Computed values

r²SCAN run on Pd₂AgSn (P4/mmm), keeping the Pd₂CuSn lattice finished: electronic density of states near the Fermi level (within about 0.2 eV) = 0.410 states/eV per atom, mean Fermi speed = 6.808 10⁵ m/s, G_Hill = 61.44 GPa, isotropic Young's modulus in the Voigt–Reuss–Hill (VRH) scheme = 168.8 GPa, stiffness matrix element C11 = 277.1 GPa, stiffness matrix element C12 = 185.7 GPa
MACE-MPA-0 (machine-learned potential) run on La₂Rh₃Al (R3̄m) finished: volume = 19.5 Å³ per atom
rev-vdW-DF2 run on B2 LuZn (Pm-3m), -1.6% biaxial strain in the (001) plane finished: volume = 20.5 Å³ per atom [measured: unstrained LuZn (Pm-3m): volume 21.27 Å³/atom (diffraction)]
MACE-MPA-0 (machine-learned potential) run on Ti₄GaC₂O (P6̄m2) finished: volume = 11.9 Å³ per atom
optB86b-vdW run on CoMn₂VO₆ (P1), keeping the CoMn₂NbO₆ lattice finished: net spin moment = 0.20 μB per atom
PET-OMat-S (machine-learned potential) run on MnZn2 (P4/mmm) (remark: not the ground state) finished: stiffness matrix element C44 = 49.32 GPa, isotropic Poisson ratio (VRH) = 0.298, longitudinal sound velocity vl (polycrystalline) = 4.126 km/s, transverse sound velocity vt of the polycrystalline aggregate = 2.212 km/s, θD from elastic constants = 285.1 K
PBEsol+DMFT run on HfNi₂Si₂ (I4/mmm), [110] axis strained uniaxially by -1% finished: maximum long-time d-shell magnetic moment in the paramagnetic phase = 0.056 Bohr magnetons, maximum short-time (τ = 0) d-shell moment = 0.963 Bohr magnetons, quasiparticle mass enhancement = 1.137
r²SCAN run on LiRuO₃ (P2₁/m) finished: ΔEf = -1.40 eV/atom
rev-vdW-DF2 run on PtMo2Se4Te2 (P3m1) finished: electronic density of states near the Fermi level (within about 0.2 eV) = 0.362 states/eV per atom
PBE0 run on CaAu₂GeS₂Se₂ (C2), biaxially strained by +1.2% in the (100) plane finished: computed bandgap = 2.49 eV
PBEsol run on Zr₂TiCo₂Si₃ (Cmc2₁), biaxially strained by +2% in the (001) plane finished: electronic density of states near the Fermi level (within about 0.4 eV) = 0.799 states/eV per atom, strain-induced change in total energy = 12.17 meV atom⁻¹, ⟨σ∥⟩ (tension positive) = 6.533 GPa
HSE06 run on Zr₂Al₃Ni (R3̄m), keeping the Zr₂Fe₃Ni lattice finished: electronic density of states near the Fermi level (within about 0.2 eV) = 0.624 states/eV per atom